Calculations on Ge1 O4 Si1 (C222_1) with GGA-PBE yield a theoretical band gap of 4.18 eV. Calculations on O8 Si3 Ti1 (P3m1) (ε_[1-100] = +2.4%, uniaxial) with DFT-LDA yield a theoretical band gap of 4.19 eV. With HSE06 hybrid DFT, we obtain for a two-dimensional structure of Bi1 Mn1 Sb1 Te4 a theoretical band gap of 1.26 eV. When unstrained Au2 Pb1 (Fd-3m) is measured, the band gap is 0 eV (a metal, no gap). Calculations on Au2 Pb1 (Fd-3m) (+3.6% (110) biaxial strain) with GGA-PBEsol yield a theoretical band gap of 0.00 eV. With GGA-PBEsol, we obtain for Ca1 O6 Pb1 Ta2 (I-42m) a theoretical band gap of 0.00 eV. As measured, unstrained ZrSiO4 (I41/amd) has a band gap of 7.1 eV (estimate from synchrotron-excited luminescence spectra). Calculations on ZrSiO4 (I41/amd) (-1.5% biaxial strain in the (001) plane) with HSE06@PBE yield a theoretical band gap of 7.00 eV. With PBE+rVV10L, we obtain for Hf1 Mo1 Si6 Ta1 (P2) a theoretical band gap of 0.00 eV. Calculations on Cu2 Ga1 In1 O4 (P-3m1) (ε_[0001] = +1.5%, uniaxial) with SCAN yield a theoretical band gap of 0.62 eV. Calculations on N4 Nb2 Ta1 Zr1 (R3m) with revPBE yield a theoretical band gap of 0.00 eV. With LDA+SOC, we obtain for Cl1 Cu3 S3 Te1 (R3m) (+1.6% (0001) biaxial strain, out-of-plane dimension fixed) a theoretical band gap of 0.47 eV. Calculations on Al3 N7 Sc4 (R-3m) (-3% (0001) biaxial strain) with DFT-LDA yield a theoretical band gap of 0.31 eV. With LDA (VWN), we obtain for N4 P1 Sc5 (C2/m) (ε_[010] = -1.5%, uniaxial) a theoretical band gap of 0.00 eV.